{"formula": "orthorhombic Ba₄OSb₂", "sg": "Pnma, #62", "xc": "r²SCAN", "cell volume per atom [Å³/atom]": 38.3, "experiment": "Ba4OSb2 (I4/mmm): volume 33.55 Å³/atom (diffraction)"}
{"formula": "Er6Mg23H", "sg": "Fm-3m", "case": "no spin", "xc": "r²SCAN", "cell volume per atom [Å³/atom]": 23.3}
{"formula": "orthorhombic Ga₃La₂Pd₄", "sg": "Cmce, #64", "xc": "r²SCAN", "cell volume per atom [Å³/atom]": 19.2}
{"formula": "monoclinic Hf₅N₉Y₃", "sg": "Cm, #8", "xc": "r²SCAN", "cell volume per atom [Å³/atom]": 13.4}
{"formula": "rhombohedral Cl₂O₃Si₂", "sg": "R3̄, #148", "xc": "r2SCAN+rVV10", "cell volume per atom [Å³/atom]": 20.8}
{"formula": "LiMg14InSeS15", "sg": "P2/m", "xc": "HSE06", "cell volume per atom [Å³/atom]": 17.9}
{"formula": "Hf7C6O2", "sg": "P-3m1", "xc": "r²SCAN", "cell volume per atom [Å³/atom]": 12.9}
{"formula": "monoclinic O₉Sc₅Sr₂", "sg": "C2/m, #12", "xc": "r²SCAN", "cell volume per atom [Å³/atom]": 12.4}
{"formula": "rhombohedral Al₁₂Zr", "sg": "R3̄, #148", "xc": "r²SCAN", "cell volume per atom [Å³/atom]": 16.6}
{"formula": "K2H(CN)", "sg": "R3m", "xc": "r2SCAN+rVV10", "cell volume per atom [Å³/atom]": 22.4}
{"formula": "In15SbO24", "sg": "R3", "xc": "HSE06", "cell volume per atom [Å³/atom]": 13.2}
{"formula": "trigonal C₁₁KO₈Ta₃Ti₁₃", "sg": "P3m1, #156", "xc": "r²SCAN", "cell volume per atom [Å³/atom]": 12.6}
{"formula": "monoclinic Hf₅N₆", "sg": "C2/m, #12", "xc": "r²SCAN", "cell volume per atom [Å³/atom]": 12.4}
{"formula": "tetragonal Li₂O₄Te", "sg": "P4₁22, #91", "xc": "r2SCAN+rVV10", "cell volume per atom [Å³/atom]": 10.7, "experiment": "volume 10.82 Å³/atom (diffraction)"}
{"formula": "monoclinic CsS₇W₃", "sg": "C2, #5", "xc": "r2SCAN+rVV10", "cell volume per atom [Å³/atom]": 23.8}
{"formula": "monoclinic Mg₃Se₅Sr₂", "sg": "C2/m, #12", "xc": "r2SCAN+rVV10", "cell volume per atom [Å³/atom]": 24.3}
{"formula": "tetragonal CoHf₂Pb", "sg": "P4/nmm, #129", "xc": "r²SCAN", "cell volume per atom [Å³/atom]": 21.1}
{"formula": "L12 Al₃Sc", "xc": "r²SCAN", "cell volume per atom [Å³/atom]": 17.1}
{"formula": "tetragonal FeMg₆NiO₈", "sg": "P4/mmm, #123", "xc": "r2SCAN+U", "cell volume per atom [Å³/atom]": 9.4}
{"formula": "orthorhombic C₂N₂Se", "sg": "Cmce, #64", "xc": "r2SCAN+rVV10", "cell volume per atom [Å³/atom]": 20.2, "experiment": "C2N2Se (Pbca): volume 18.94 Å³/atom (200 K, diffraction)"}
{"formula": "monoclinic Ca₂La₂NiO₈", "sg": "P2₁/c, #14", "xc": "HSEsol", "cell volume per atom [Å³/atom]": 12.4}
{"formula": "tetragonal BaLaLuO₃ReSi", "sg": "P4/nmm, #129", "xc": "r²SCAN", "cell volume per atom [Å³/atom]": 17.6}
{"formula": "orthorhombic BC₂La₃N", "sg": "Cmcm, #63", "xc": "PBEsol", "cell volume per atom [Å³/atom]": 17.2}
{"formula": "Ru2WAl", "sg": "Fm-3m", "case": "no spin", "xc": "r²SCAN", "cell volume per atom [Å³/atom]": 14.1}